[HSE06+D3] H2Mg2O3 in P-3m1, -3% uniaxial deformation along [11-20], cell otherwise fixed: computed VBM–CBM gap = 5.97 eV
[LDA (VWN)] Au4V in I4/m (remark: not the ground state): density of states N(E) averaged over approximately EF ± 0.2 eV = 1.003 states/eV per atom, DOS spin polarization near EF = 73.45 %, maximum atom-resolved spin moment = 1.698 μB [measured: ordered moment = 1 μB (for V, pulsed-field magnetization)]